Simulation summary

crystal & space group & case & expt. & functional & remark & result \\
\hline
MnGa$_{2}$Se$_{4}$ & I$\bar{4}$ & - & ordered moment = 4.8 μB (for Mn, neutron powder diffraction at 4.2 and 3 K) & PBEsol+SOC & - & highest spin moment of any atom 4.248 Bohr magnetons; maximum absolute local orbital moment 0.015 Bohr magnetons \\
CoZrF$_{6}$ & R$\bar{3}$ & - & - & PBEsol+U & doubtful: the run may have ended in a false, metastable or unconverged electronic or spin state & highest spin moment of any atom 2.809 Bohr magnetons \\
Cu$_{2}$FeSiSe$_{4}$ & Fmm2 & - & - & GGA-PBEsol & - & highest spin moment of any atom 3.027 Bohr magnetons \\
CaCoOS & Cmc2$_{1}$ & - & CaCoOS (P63mc): ordered moment = 2.72 μB (for Co, 8 K, neutron powder diffraction) & GGA-PBEsol & - & highest spin moment of any atom 1.791 Bohr magnetons \\
Sc$_{2}$NbVSi$_{2}$ & P$\bar{4}$m2 & - & - & optB88-vdW & doubtful & highest spin moment of any atom 0.158 Bohr magnetons; mixing energy relative to ScNbSi and ScVSi in the P4/nmm structure 0.774 meV/atom \\
MgVO$_{3}$ & Cmcm & uniaxial strain ε = -2% along [001] & - & rSCAN & - & highest spin moment of any atom 1.013 Bohr magnetons \\
TiNi$_{2}$Si$_{2}$ & P4/mbm & keeping the MoNi$_{2}$Si$_{2}$ lattice & - & GGA-PBEsol & doubtful & highest spin moment of any atom 0.134 Bohr magnetons \\
spinel Ni$_{2}$GeO$_{4}$ & - & 8 GPa & Ni2GeO4 (cubic, Fd-3m) at ambient pressure: ordered moment = 2.2 μB (for Ni, 4.2 K) & r²SCAN & - & highest spin moment of any atom 1.669 Bohr magnetons \\